DFT (PBEsol) run on columbium (Im-3m), +1.5% (001) biaxial strain, out-of-plane dimension fixed finished: density of states within about 0.2 eV of the Fermi energy = 1.543 states/eV per atom, average Fermi velocity = 5.504 10⁵ m/s, polarization-averaged intraband plasma energy = 9.122 eV, Drude plasma frequency for light polarized in the basal plane = 9.075 eV, intraband plasma frequency ωp (E ∥ c) = 9.216 eV, direction-averaged ρλ = 3.928 10⁻¹⁶ Ω m²; vs experiment: unstrained Nb (Im-3m): plasma energy 7.91 eV (from infrared Drude fit, optical), plasma energy 7.21 eV (from infrared Drude fit, optical), product of resistivity and mean free path 3.72 10⁻¹⁶ Ω m² (the material constant of Mayadas et al.)
DFT (r2SCAN) run on antifluorite Mg2Sn (Fm-3m) finished: lowest optical-branch frequency at the BZ center (negative for an imaginary mode) = 193.4 cm-1
DFT (PBE) run on fluorite-type PtGa₂, -1% biaxial strain parallel to (110) (remark: doubtful) finished: energy relative to the unstrained structure = 1.998 meV per atom
PET-OMAD-S (machine-learned potential) run on ScAlN₂ (P4/mmm) (remark: without LO-TO splitting) finished: maximum zone-center phonon frequency (no LO-TO splitting) = 624 cm-1
PBE+D3(BJ) run on zinc blende ZnSe (F-43m), P = 1 GPa finished: hole effective mass (harmonic mean over directions) = 0.231 m0; vs experiment: ZnSe (zincblende, F-43m) at ambient pressure: hole mass 0.6 m_e
PW91 run on cubic scandium(III) nitride, uniaxial strain ∥ [110]: +2.4% finished: atomic volume = 11.6 Å³ per atom; vs experiment: unstrained ScN (Fm-3m): volume 10.94 Å³/atom (diffraction)
PET-MAD-S 1.6 (machine-learned potential) run on hexagonal Na3P (P63/mmc), +1% biaxial strain in the (0001) plane finished: energy relative to the unstrained structure = 1.045 meV per atom, mean in-plane stress σ∥ (positive = tensile) = 0.709 GPa
DFT (r2SCAN) run on nitratine (nitrate of soda) (remark: doubtful: it includes the strain energy of another functional's geometry) finished: formation energy = -1.02 eV atom⁻¹; vs experiment: formation enthalpy -467.9 kJ/mol (298 K)
DFT-LDA run on W₃Ru (Pm-3m), at the lattice parameters of W₃Ni finished: density of states within about 0.2 eV of the Fermi energy = 0.896 states/eV per atom, average Fermi velocity = 6.469 10⁵ m/s
PET-OMAD-S (machine-learned potential) run on WTaC2 (P3m1) finished: atomic volume = 13.2 Å³ per atom
DFT (r2SCAN) run on LaZn₅ (P6/mmm) finished: resistivity ρ at 300 K = 30.7 μΩ·cm
DFT (r2SCAN) run on Pb2SnSTe2 (P-3m1) finished: formation energy = -0.48 eV atom⁻¹